According to r2SCAN, Pb5ZnSe3Te3 (P3m1) has a volume of 31 Å³/atom.
According to LDA, CsPbCO3H (P-6m2) (at 1.5 GPa) has a volume of 16 Å³/atom.
According to LDA, tetragonal WO3 (P4/nmm) (strained +4.5% in shear between [100] and [001]) (remark: doubtful) has a hole mass (harmonic mean over directions) of 1.506 m_e.
At the vdW-DF2 level, In4Al2P3Sb2As (R3) (-2.25% isotropic strain within the (10-10) plane) shows an energy relative to the unstrained cell of 8.280 meV/atom and a mean in-plane stress, positive in tension of -2.006 GPa.
At the AM05 level, lead cadmium telluride (Pb4CdTe5) (I4/mmm) shows an energy of formation of -0.3 eV/atom.
According to r²SCAN+rVV10, intermetallic Pd2Ni (P-3m1) has a net moment of 0.6 μB/atom.
According to r²SCAN+rVV10, cesium iron selenide (Cs2FeSe2) (Ibam) has a mean electron mass of 1.27 m_e.
According to rVV10, CS2 (P42/mnm) has a shear modulus (Hill average) of 1.79 GPa, a Young's modulus (Hill average) of 4.97 GPa, an elastic constant C11 of 7.87 GPa, an elastic constant C12 of 7.40 GPa and an elastic constant C13 of 6.76 GPa.
At the PET-OMAD-S (machine-learned potential) level, indium oxide (In2O3) (Pbcn) (strained +3.6% in shear between [001] and [010]) shows an energy relative to the unstrained cell of 2.903 meV/atom and a shear stress of 2.088 GPa.
At the LDA level, CsRbNaYCl6 (F-43m) shows a volume of 27 Å³/atom.
At the HSEsol level, tin sulfide (SnS) (P4/nmm) shows a computed smallest direct gap of 0.747 eV. Measurements on SnS (alpha-SnS, orthorhombic Pnma) find a smallest direct gap of 1.3 eV (single crystal, 300 K, spectroscopic ellipsometry).
At the MACE-MPA-0 (machine-learned potential) level, nickel vanadium silicide (Ni2VSi) (Pmc21) (remark: doubtful: it relaxed to a cell whose proportions differ from the given one's by over 8%) shows an energy of formation of -0.3 eV/atom.
According to PBEsol, intermetallic Mn8V3CrIr4 (Pm-3m) (at the lattice parameters of Ti8V3CrIr4) (remark: doubtful) has a net moment of 1.1 μB/atom.
At the PBEsol+SOC level, vanadium gallium carbide (V2GaC) (R-3m) (remark: doubtful: it includes the strain energy of another functional's geometry) shows an energy of formation of -0.5 eV/atom.
According to rev-vdW-DF2, indium calcium fluoride (In2CaF4) (I4/mmm) has a median energy of the optical transitions of 3.316 eV.
According to PBEsol, intermetallic Y4PtAl3 (Pmm2) has a volume of 23 Å³/atom.
At the PBEsol level, magnesium mercury tin selenide (Mg2HgSnSe4) (Pmm2) shows a volume of 23 Å³/atom.
According to mBEEF, calcium iron germanide (CaFeGe2) (Cmcm) has a density of states within about 0.2 eV of the Fermi level of 0.550 states/eV per atom and a largest spin moment on one atom of 2.192 μB.
At the LDA (VWN) level, UPd2Si2 (I4/mmm) (+3.6% biaxial strain in the (001) plane) shows a density of states within about 0.4 eV of the Fermi level of 1.638 states/eV per atom and a largest spin moment on one atom of 1.879 μB. Measurements on unstrained UPd2Si2 (ThCr2Si2 type, I4/mmm) find an ordered moment of 1.9 μB (for U, 8 K, elastic neutron scattering).
At the SevenNet-0 (machine-learned potential) level, FeCo4Ni3 (Pmm2) shows a volume of 11 Å³/atom.
According to r²SCAN+D3(BJ), C4H5F2NO2 (P21/c) (at 3 gigapascals) has a lattice constant a of 8.868 Å, a lattice constant b of 4.912 Å, a lattice constant c of 10.10 Å, a density of 2.078 g/cm³, a mean distance to the nearest neighbour of 1.176 Å and a shortest distance from C to its first shell of neighbours of 1.082 Å. In experiments on C4H5F2NO2 (P21/c), a = 9.27, b = 5.338, c = 10.816 Å (single crystal, 293 K, single-crystal X-ray diffraction, on the paper's own axes).
According to PET-OMAD-S (machine-learned potential), WTa4C5 (R3m) (remark: doubtful: it relaxed to a cell whose proportions differ from the given one's by over 8%) has an energy of formation of 0.0 eV/atom.
According to r2SCAN, Y5N (R-3m) has an energy of formation of -0.6 eV/atom.
According to MACE-MPA-0 (machine-learned potential), K2InBiBr6 (R3) has a bulk modulus of 15 GPa.
According to SevenNet-l3i5 (machine-learned potential), Eu2HgSeTe2 (I4/mmm) has a volume of 33 Å³/atom.
According to mBEEF, In2Al2PAs3 (Cmmm) (at 2 gigapascals) has a density of states within about 0.2 eV of the Fermi level of 0.424 states/eV per atom.
According to PBEsol+SOC, LaCuSb2O7Cl (P4/mmm) (at 6 gigapascals) (remark: doubtful: the average over energy may be far from the value at the Fermi level itself, and can even change the other way) has a density of states within about 0.4 eV of the Fermi level of 0.392 states/eV per atom.
At the PBEsol level, nickel sulfide (Ni3S) (C2/m) (at 10 gigapascals) shows a density of states within about 0.2 eV of the Fermi level of 0.882 states/eV per atom.
According to rev-vdW-DF2, Ti4NiAg (P4/mmm) (+2% biaxial strain in the (110) plane, other dimensions held) has a computed band gap of 0.0 eV.
At the HSE06 level, intermetallic Ti3Mo4 (I4/mmm) (-0.8% isotropic strain within the (001) plane) shows a volume of 16 Å³/atom.
According to LDA, VTeS (P2/m) (magnetic ordering: ferromagnetic) has a density of states within about 0.4 eV of the Fermi level of 0.734 states/eV per atom, a spin polarisation near the Fermi level of 4.21 % and a largest spin moment on one atom of 0.555 μB.
According to PBEsol, indium bismuth sulfide (In2BiS) (P4/mmm) has a density of states within about 0.2 eV of the Fermi level of 0.355 states/eV per atom, a mean Fermi velocity of 9.238 10⁵ m/s, a shear modulus (Hill average) of 24.64 GPa, a Young's modulus (Hill average) of 64.51 GPa, an elastic constant C11 of 85.43 GPa and an elastic constant C12 of 56.29 GPa.